PBEsol gives BAl2N3 [P3m1] (at 12 GPa) a lattice constant a of 2.889 Å, a c-axis length of 7.108 Å, a density of 3.451 g/cm3, a mean NN distance of 1.698 Å, a shortest N–X distance (X in the first shell) of 1.506 Å and a distance from nitrogen to the furthest atom in its first coordination sphere of 1.856 Å.
PET-OMAD-S (machine-learned potential) predicts that Ga4PAs3 [Amm2] has a mean atomic volume of 22 A^3/atom.
Experiment gives Ge (Fd-3m) a volume of 22.63 Å³/atom (298 K, diffraction). LDA predicts that diamond-cubic Ge [Fd-3m] has a mean atomic volume of 22 A^3/atom.
rev-vdW-DF2 predicts that orthorhombic VFeS2F2 [Pmm2] (external pressure of 8 GPa) (remark: doubtful) has a DOS within ~0.2 eV of EF of 0.470 states/eV per atom.
r2SCAN predicts that tetragonal CaIn2Si2 [P4mm] (+1% uniaxial strain parallel to [001]) has a DOS within ~0.2 eV of EF of 0.140 states/eV per atom.
PBEsol gives orthorhombic FeCo3 [Pmmm] (+1% uniaxial strain parallel to [010]) a DOS within ~0.2 eV of EF of 1.000 states/eV per atom, a Fermi velocity averaged over the Fermi surface of 3.062 10⁵ m/s, a DOS spin polarization near EF of -56.05 %, a maximum atom-resolved spin moment of 2.440 Bohr magnetons, an E_strain of 0.476 meV atom⁻¹ and a tension-positive uniaxial stress of 1.488 GPa.
LDA predicts that Hf4CdSnC2 [P-6m2] has a formation energy of -0.8 eV per atom.
PBEsol predicts that NbSiC2 [R3m] (-0.75% uniaxial strain along [1-100]) has a mean atomic volume of 12 A^3/atom.